Computed values

[SevenNet-0 (machine-learned potential)] ZnTe (zinc telluride) (space group P6₄22): bulk elastic modulus = 47 GPa; vs experimental value: ZnTe (zinc blende (ZnTe-I), F-43m): bulk modulus 50.6 GPa (powder, high-pressure XRD)